Crystal & Space group & System & lab value & Method & Remark & Result \\
\hline
Mg4ZnHg3Se2Te6 & Cm & - & - & MACE-MPA-0 (machine-learned potential) & - & formation energy -0.61 eV/atom \\
MoTe4Br & - & neutral Mo vacancy in a sheet, 36-atom cell & - & DFT-LDA & - & ionization potential 5.20 eV \\
trigonal GaAl2Sb2As & P3m1 & selenium on the antimony site (next to 1 Al and 3 Ga), 1 out of 8 & - & RPBE+D3 & - & computed energy of the lowest unoccupied state relative to the highest occupied state 0.000 eV \\
Hf3SeS5 & P31m & sheet, 1 layer & bulk Hf3SeS5 (alloy, P-3m1): band gap 1.73 eV (300 K, optical absorption edge) & GLLB-SC & - & computed band gap 2.10 eV \\
PbSnSeTe & R3m & Bi substituting for Sn, 1 in 7 & - & DFT (PBE) & doubtful: the cells may differ in a second way, such as a distortion that only some of them made, so their differences needn't come from the stated change & substitution energy 0.44 eV \\
tetragonal NdPd2Si2 & I4/mmm & with +1.6% equibiaxial strain applied parallel to (001) & - & DFT (PBEsol) & - & mean density of states in a window of roughly ±0.4 eV centred on E_F 1.750 states/eV per atom; spin polarization near E_F 66.28 %; largest on-site spin moment 3.015 Bohr magnetons \\
wurtzite magnesium sulphide & P63mc & - & - & HSE06@PBE & - & computed band gap 4.48 eV \\
beta-silver aluminum oxide & - & - & - & DFT (PBE) & - & computed minimum direct band gap 1.047 eV \\
hexagonal Mg2LaTe3F & P-6m2 & neutral fluorine monovacancy, biaxial ε_∥ = +1.6%, (0001) plane in the ordered lattice's basis, cell size 28 atoms & - & HSE06+D3(BJ) & - & computed largest eigenvalue gap in the neighborhood of the Fermi level 0.927 eV; computed energy of the lowest unoccupied state relative to the highest occupied state 0.429 eV; net spin magnetisation per cell 0.998 Bohr magnetons; largest on-site spin moment 0.110 Bohr magnetons \\
orthorhombic boron nitride & Fmm2 & nanosheet, number of layers: 2 & - & r2SCAN+rVV10 & - & ionization potential 5.98 eV \\
tetragonal indium(III) phosphide & I-4m2 & neutral phosphorus monovacancy, 32-atom supercell at +2% (001) epitaxial strain & undoped InP (phase not stated): band gap 1.34 eV (ion-implanted) & DFT (PBEsol) & - & computed largest eigenvalue gap in the neighborhood of the Fermi level 0.709 eV; computed energy of the lowest unoccupied state relative to the highest occupied state 0.000 eV \\
In4Ga4Se5S3 & - & nanosheet & - & HSE03 & - & computed band gap 2.21 eV \\
Mg2Zn3S5 & R3m & Sb substituting for Mg (site 2 of 2), 1 in 8 & - & r2SCAN meta-GGA & - & substitution energy 5.28 eV \\
orthorhombic NaIO2F2 & Cmcm & mercury on the sodium site, 1 out of 4 & - & r2SCAN meta-GGA & doubtful & substitution energy 4.88 eV \\
MgZn4O5 & Cm & neutral Zn vacancy (site 3 of 4), 30-atom cell & - & DFT (PBEsol) & - & net spin magnetisation per cell 1.928 Bohr magnetons; largest on-site spin moment 0.225 Bohr magnetons \\
orthorhombic CoCuSi2 & Pmn21 & (010) slab, slab thickness = 10.4 Å & - & DFT (PBE) & - & E_vac − E_F 4.70 eV \\
monoclinic ScNbS4 & P2/m & nanosheet, 1 monolayer & - & rev-vdW-DF2 & - & mean density of states in a window of roughly ±0.2 eV centred on E_F 0.110 states/eV per atom \\
Ti3Zn3N & Fd-3m & - & - & DFT (PBEsol) & - & a-axis length 11.32 Å \\
TiZrCN & P4/mmm & - & - & r2SCAN meta-GGA & - & a-axis length 3.206 Å; unit cell dimension c 4.435 Å; calculated density 6.016 g/cm3; average nearest-neighbour interatomic distance 2.218 Å; minimum nearest-neighbour distance 2.218 Å \\
orthorhombic TiTaMo4 & Amm2 & - & - & r2SCAN meta-GGA & - & mean density of states in a window of roughly ±0.4 eV centred on E_F 0.686 states/eV per atom \\
rhombohedral In2PSb & R3m & neutral phosphorus monovacancy, 28-atom supercell, referenced to the pure elements & - & SevenNet-0 (machine-learned potential) & - & formation enthalpy 1.16 eV \\
tetragonal Ni6AlSi & P4/mmm & - & - & PET-OMat-S (machine-learned potential) & - & cell volume per atom 11.0 Å3/atom \\
monoclinic GeSi3O8 & C2 & antimony on the silicon site (site 1 of 2), 1 out of 12 & - & r2SCAN+D3(BJ) & - & net spin magnetisation per cell 1 Bohr magnetons; largest on-site spin moment 0.203 Bohr magnetons \\
tetragonal NbVO4 & I41md & - & - & r2SCAN meta-GGA & - & magnetization M 0.33 μB/atom \\